Calculated properties

trigonal CoPdCu (space group P3̄m1)
functional: MACE-MPA-0 (machine-learned potential)
V/N: 13.1 Å³/atom

CaIrO3-type Ga2O3 (space group Cmcm)
functional: PBEsol+D3(BJ)
V/N: 9.2 Å³/atom
experiment: Ga2O3 (C2/m): volume = 10.44 Å³/atom (273 K, diffraction)

hexagonal Pb₅HgS₆ (space group P6̄m2)
functional: PET-OMat-S (machine-learned potential)
V/N: 32.0 Å³/atom

monoclinic CaHfCd₄Sb₄ (space group P2/m)
functional: PBEsol
V/N: 26.2 Å³/atom

Ag (space group Fm-3m)
functional: SevenNet-l3i5 (machine-learned potential)
V/N: 18.1 Å³/atom
experiment: volume = 16.87 Å³/atom (diffraction)

trigonal NbWSn₂S₈ (space group P3m1), at 6 GPa
functional: rev-vdW-DF2
V/N: 18.4 Å³/atom

monoclinic TaVO₅ (space group Pm)
functional: PBEsol
V/N: 12.3 Å³/atom
experiment: TaVO5 (Pnma): volume = 16.19 Å³/atom (diffraction)

orthorhombic Ge₃Si₅ (space group Cmm2)
functional: GFN1-xTB (tight binding)
V/N: 22.8 Å³/atom